## Cd7Cu (space group #69)
HSE12s results
remark: doubtful: it relaxed to a cell whose proportions differ from the given one's by over 8%
volume: 21.3 Å³/atom

## AlFe2GaHf2Ir2 (space group #115)
PBEsol results
volume: 14.3 Å³/atom

## BiNdO2Te (space group #11)
PBEsol results
volume: 21.6 Å³/atom

## beta-Cr2N (space group #162), P = 8 GPa
r2SCAN results
volume: 9.3 Å³/atom
expt.: Cr2N (P-31m) at ambient pressure: volume 9.97 Å³/atom (diffraction)

## Magnéli phase O49W18, biaxially strained by +1.5% in the (001) plane
r2SCAN+SOC results
volume: 13.4 Å³/atom
expt.: unstrained O49W18 (P2/m): volume 13.16 Å³/atom (diffraction)

## BiNiPd6 (space group #123), +2% uniaxial strain parallel to [001]
PBEsol results
volume: 15.3 Å³/atom

## CGeSi8 (space group #160), -1.5% uniaxial strain parallel to [11-20]
SevenNet-l3i5 (machine-learned potential) results
volume: 18.6 Å³/atom

## Cd6S5Se (space group #160)
Stillinger-Weber (force field) results
volume: 25.3 Å³/atom